Task: estimate the vdW-DF result for tetragonal tin monoxide (started as Cmce).
Answer: relative energy E_rel (reference: Cmc21 structure) -99.68 meV/atom

Task: estimate the RPBE+D3 result for KLiH2S2 (space group P-4m2).
Answer: calculated VBM–CBM gap 3.12 eV

Task: estimate the DFT-PBEsol result for Hf3CN2 (space group P6322) (+1.6% biaxial strain in the (0001) plane).
Answer: DOS within ~0.4 eV of EF 0.289 states/eV per atom, E(ε) − E(0) 11.64 meV/atom and average of the two in-plane principal stresses (tension taken as positive) 9.860 GPa

Q: What does r2SCAN+SOC give for Ge4SnS3Te2 (space group I4mm) (remark: doubtful: it includes the strain energy of another functional's geometry)?
A: The E_form is -0.06 eV per atom.

Task: estimate the DFT-r2SCAN result for TlAlSb2 (space group P-4m2).
Answer: E_form -0.07 eV per atom

Task: estimate the HSE06@PBE result for yttrium tantalate (space group P-4m2) (at 7.5 GPa).
Answer: calculated smallest valence-to-conduction band gap at the same k-point 4.863 eV
In the lab, YTaO4 (C2/c) at ambient pressure shows an optical gap of 5.0 eV (single crystal, absorption edge from Tauc plots of polarized transmittance).

Q: What does PBE+D3(BJ) give for AgGaS2 (space group P3m1)?
A: The DOS within ~0.2 eV of EF is 0.691 states/eV per atom.

Q: What does GFN1-xTB (tight binding) give for MoSSe (space group P-6m2) (+1% uniaxial strain along [11-20]) (remark: doubtful: it relaxed to a cell whose proportions differ from the given one's by over 8%)?
A: The electron effective mass is 0.80 m_0.

Q: What does DFT-r2SCAN give for γ-tin nitride?
A: The calculated smallest valence-to-conduction band gap at the same k-point is 0.944 eV.
In experiments on Sn3N4 (Fd-3m), the band gap is 1.6 eV (powder, soft X-ray absorption and emission spectroscopy).

Task: estimate the PET-OMat-S (machine-learned potential) result for cubic potassium hexafluorosilicate (-1.6% uniaxial strain along [001]).
Answer: E(ε) − E(0) 0.266 meV/atom and uniaxial stress (+ tensile, − compressive) -0.338 GPa

Q: What does DFT-PBE give for tetragonal Ruddlesden-Popper Sr3Hf2O7 (at 5 GPa)?
A: The calculated VBM–CBM gap is 3.71 eV.

Task: estimate the HSE06@PBE result for GaAlAs2 (space group P3m1) (+2.4% biaxial strain in the (0001) plane).
Answer: calculated VBM–CBM gap 1.33 eV